Simulation summary

Crystal & Symmetry & Case & Functional & Remark & Result & measured \\
\hline
barium sulfide (BaS) & P63/mmc, #194 & +0.8% uniaxial strain along [1-100] & PBEsol & without LO-TO splitting & highest Γ-point phonon frequency 230 cm^-1 & unstrained BaS (Fm-3m): highest zone-centre phonon 150 cm⁻¹ (infrared reflection TO mode) \\
Pd2GeSi & P4mm, #99 & +1.5% shear strain between [110] and [001] & r2SCAN & - & average nearest-neighbor distance ⟨dNN⟩ 2.496 Å; smallest first-neighbour distance of germanium 2.487 Å; longest Ge bond length in the first coordination shell 2.607 Å & - \\
SnSiGe2O8 & P-1, #2 & +1% biaxial strain in the (001) plane, other dimensions held & PBEsol & - & average electron effective mass 0.20 m₀ & - \\
cubic TiSrO3 & - & - & PET-OMat-S (machine-learned potential) & - & frequency of the lowest Γ-point optical mode (negative values denote imaginary frequencies) -129.0 cm^-1 & - \\
AlB7N8 & Cmm2, #35 & - & GFN1-xTB (tight binding) & doubtful & average electron effective mass 1.20 m₀ & - \\
vanadium tungsten molybdenum selenide (V2WMoSe8) & P-6m2, #187 & on the lattice of V2WMoS8 & rev-vdW-DF2 & - & magnetic moment 0.07 μB per atom & - \\
W3Nb3Al2C4 & P3m1 & on the lattice of Ti3Nb3Al2C4 & PBE & - & density of electronic states g(E) within roughly 0.4 eV on either side of the Fermi level 0.493 states/eV per atom & - \\
B2 AuMg & Pm-3m & - & PBE & - & C44 49.84 GPa; VRH Poisson's ratio 0.339; longitudinal wave velocity of the polycrystalline aggregate 3.465 km/s; isotropic aggregate VS 1.712 km/s; elastic Debye temperature θD 218.2 K & - \\
magnesium zinc oxide (MgZn3O4) & P3m1, #156 & -3% uniaxial strain along [0001], other dimensions held & PBE & doubtful & average high-frequency dielectric constant 4.342 & - \\
NbOCl3 & P-421m, #113 & +1.2% uniaxial strain along [100] & rev-vdW-DF2 & doubtful & hole effective mass mh* harmonically averaged over directions 2.315 m₀ & - \\
Ge3Si7 & R3m, #160 & - & PET-OMat-S (machine-learned potential) & - & V/N 21.3 Å³ per atom & - \\
fct PtFe & - & - & SCAN & - & magnetic moment 1.74 μB per atom & net moment 1.7 μB/atom \\